First-principles data

formula, symmetry, case, method, remark, result, expt.
MnSi, P213, in the unit cell of WSi, revTPSS, -, net magnetization 1.06 Bohr magnetons per atom, "unstrained MnSi (cubic B20, P213): saturation moment per atom 0.2 μB (single crystal, SQUID magnetometry)"
Pt4Ru5, I4/mmm, -, PET-OMat-S (machine-learned potential), -, enthalpy of formation 0.03 eV per atom, -
Ti2Ta3V3, Immm, at 10 GPa, PET-OMat-S (machine-learned potential), -, volume per atom 15.3 Å³/atom, -
CuMg8Pd2Pt4Zn, P2/m, -, r²SCAN, -, enthalpy of formation -0.68 eV per atom, -
Cd2PbSe2Te, P3m1, -, r²SCAN, -, volume per atom 33.8 Å³/atom, -
CaBeAsH, P3m1, -, PBEsol+D3(BJ), -, enthalpy of formation -0.81 eV per atom, -
Ag4AlGa3Te8, C2, -, N12-SX, -, calculated minimum direct band gap 1.296 eV, -
C28H30O2S2, P-1, -, LDA, -, conduction-band effective mass 1.73 m0, -
Al2AuPd, Fm-3m, -, TM, -, enthalpy of formation -0.54 eV per atom, -
Cs4Au2PBi, Amm2, -, r2SCAN+rVV10, -, enthalpy of formation -0.56 eV per atom, -
C5H11NO2, P21/c, at 2 GPa, HSE06+D3(BJ), doubtful, hole effective mass (harmonic mean over directions) 3.940 m0, -
AgCa2, I4/mmm, -, r²SCAN, -, calculated energy band gap 0.00 eV, -
In2CaGe, Fm-3m, on the lattice of Li2CaGe, LDA, -, "near-Fermi-level density of states (DOS, window half-width ≈ 0.2 eV) 0.378 states/eV per atom; Fermi velocity averaged over the Fermi surface 9.770 10⁵ m/s", -
FeGa4, P4/mmm, -, LDA, -, net magnetization 0.23 Bohr magnetons per atom, -
MnPtTe, R3m, -1% axial strain in the [1-100] direction, PBEsol, -, "near-Fermi-level density of states (DOS, window half-width ≈ 0.4 eV) 0.319 states/eV per atom; largest single-site spin moment (m_max) 4.038 Bohr magnetons; energy difference ΔE with respect to the unstrained lattice 0.235 meV/atom; σ_uniaxial (tensile > 0) -0.456 GPa", -
Hf2NTl, R3m, -, MACE-MPA-0 (machine-learned potential), -, lowest optical-branch frequency at the BZ center (negative for an imaginary mode) 43.79 1/cm, -
Ti2N2BrI, Pmm2, on the lattice of Hf2N2BrI, rev-vdW-DF2, -, calculated energy band gap 0.00 eV, -
AlBGaP3, Imm2, -, rSCAN, -, calculated minimum direct band gap 1.097 eV, -
Y6ScGaN8, P2/m, -, revTPSS, -, hole effective mass (harmonic mean over directions) 0.382 m0; median photon energy of the optical transitions 3.723 eV, -
Ba2Os3O8, C2/m, -, PET-OMat-S (machine-learned potential), -, lowest optical-branch frequency at the BZ center (negative for an imaginary mode) 88.59 1/cm, -
Ge7Si, P-43m, -, r²SCAN, -, bulk modulus B 76 GPa, -
Pb3Te5Zn2, R-3m, in the unit cell of Pb3Cd2Te5, PBEsol, -, "near-Fermi-level density of states (DOS, window half-width ≈ 0.2 eV) 0.082 states/eV per atom", -
Be4HgS5, I-4, -, SevenNet-0 (machine-learned potential), -, volume per atom 16.4 Å³/atom, -
CaLiBi, P4/nmm, -, PET-OMat-S (machine-learned potential), -, lowest optical-branch frequency at the BZ center (negative for an imaginary mode) 55.72 1/cm, -